[sX-LDA] In2Sb4Te9 (Cm), sheet, 2-layer slab: calculated band-gap energy = 0.53 eV
[TM] PtPd5 (C2/m), (010) surface, 8.2 Å film: calculated band-gap energy = 0.00 eV
[evGW0@r2SCAN] RbKMn2Cl6 (Cmmm): calculated band-gap energy = 4.68 eV
[DFT-LDA] In2Al6AsPSb6 (Cm): calculated band-gap energy = 0.17 eV
[HSE06 hybrid DFT] B4P3As (P3m1): calculated band-gap energy = 1.60 eV
[HSE06 hybrid DFT] La4Zn3Ga (R-3m), (11-20) surface plane, slab thickness = 13.1 Å: calculated band-gap energy = 0.00 eV
[HSE06 hybrid DFT] CaPdCuZn (R3m): calculated band-gap energy = 0.00 eV
[HSE03] Mg4AuZn3 (R-3m), (10-10) surface, 4.0 Å film: calculated band-gap energy = 0.00 eV
[HSE06 hybrid DFT] CaZn2Al2 (I4/mmm), (100) surface plane, slab thickness = 4.1 Å: calculated band-gap energy = 0.00 eV
[evGW@r2SCAN] Al8AsP3Sb4 (C2): calculated band-gap energy = 1.84 eV
[HSE06 hybrid DFT] Mg2Cd2Se3Te (R3m), (11-20) surface plane, slab thickness = 6.5 Å: calculated band-gap energy = 2.66 eV
[HSE12s] Zr3W3N4 (C2), (100) surface plane, slab thickness = 11.8 Å: calculated band-gap energy = 0.00 eV
[HSE06 hybrid DFT] BaRhBiO6 (P312), (11-20) surface plane, slab thickness = 10.8 Å: calculated band-gap energy = 1.37 eV
[DD-r2SCANH] Sr4SiGeF16 (C2/m): calculated band-gap energy = 11.62 eV
[HSE06 hybrid DFT] CaTaNO2 (I4/mcm), (100) surface plane, slab thickness = 10.9 Å: calculated band-gap energy = 2.85 eV; vs expt.: bulk CaTaNO2 (orthorhombic perovskite, Pnma): band gap = 2.47 eV (powder, UV-vis diffuse reflectance)
[WC] Sc4Pd2AuIn (R-3m): calculated band-gap energy = 0.00 eV